With vdW-DF-C09, we obtain for rhombohedral chromium(III) chloride [R-3] (-0.75% strain applied along the [11-20] axis) a magnetic moment of 0.75 μB per atom. When unstrained CrCl3 (rhombohedral low-temperature phase, R-3) is measured, the saturation moment per atom is 0.75 μB (in a saturating field, 2 K, magnetization).

Calculations on wurtzite HgTe [P63mc] (on the lattice of CdTe) with DFT (PBEsol) (remark: doubtful) yield a c44 of 11.05 GPa, a Poisson's ratio from the Hill-averaged bulk and shear moduli of 0.369, a polycrystalline P-wave velocity of 2.768 km s⁻¹, a shear sound speed (polycrystalline) of 1.259 km s⁻¹ and a θ_D^el of 130.2 K. When unstrained HgTe (F-43m) is measured, the Poisson's ratio is 0.344 (isotropic average of measured elastic constants), the longitudinal speed of sound is 2.76 km/s (298 K) and the Debye temperature is 138 K.

With DFT (PBE), we obtain for antifluorite lithium oxide a direction-averaged hole mass m_h (harmonic mean) of 1.372 m0.

With MACE-MPA-0 (machine-learned potential), we obtain for ordered Zn0.5Hg0.5Te [P-4m2] a formation energy per atom of -0.33 eV per atom.

With RPBE, we obtain for NaNbOH3 [P-1] a near-Fermi-level density of states (DOS, window half-width ≈ 0.4 eV) of 0.166 states/eV per atom.

With PBE+D3, we obtain for LiAgCO3 [P1] (50% unlike-species pairs, P1 ordering) (remark: doubtful: it includes the strain energy of another functional's geometry) a formation energy per atom of -1.31 eV per atom.

With PBE+D3(BJ), we obtain for MoSSe [Cm] a volume per atom of 18.5 Å^3/atom.

With WC, we obtain for an isolated sheet of Cd2ZnCl6 (+2.4% in-plane biaxial strain) (remark: without LO-TO splitting) an ω_max(Γ) of 251 cm^-1.

Calculations on ScIn2GaO6 [R3] with MACE-MPA-0 (machine-learned potential) yield a formation energy per atom of -2.25 eV per atom.

Calculations on cubic GeTiO3 with GW (G0W0@PBE) yield a calculated band-gap energy of 3.22 eV.

With GFN1-xTB (tight binding), we obtain for NbW2MoS8 [Pmm2] a volume per atom of 17.0 Å^3/atom.

With PET-OMat-S (machine-learned potential), we obtain for Ag2In2Bi [P3m1] (remark: without LO-TO splitting) an ω_max(Γ) of 122 cm^-1.

With DFT (PBEsol), we obtain for LaFeNi4 [P-6m2] (biaxially strained by +2.25% in the (0001) plane) a near-Fermi-level density of states (DOS, window half-width ≈ 0.2 eV) of 1.011 states/eV per atom, an electron spin polarization in an energy window around E_F of -52.74 %, a max. atomic spin moment m_s of 2.587 μB, a strain energy E_s of 8.545 meV/atom and a mean in-plane stress σ_∥ (positive = tensile) of 4.590 GPa. In experiments on unstrained LaFeNi4 (alloy, P6/mmm), the ordered moment is 2.11 μB (for Fe, 20 K, neutron powder diffraction).

Calculations on CsSnI2Br [P4/mmm] with revPBE yield a volume per atom of 49.2 Å^3/atom.

With DFT-LDA, we obtain for alpha-cristobalite SiO2 [P41212] (remark: without LO-TO splitting) an ω_max(Γ) of 1147 cm^-1. Experimentally, it has a highest zone-centre phonon of 1196 cm⁻¹ (powder, infrared spectroscopy).

Calculations on FePtNi6 [Fm-3m] (-4.5% uniaxial strain along [111]) with DFT (PBEsol) yield a magnetic moment of 0.86 μB per atom.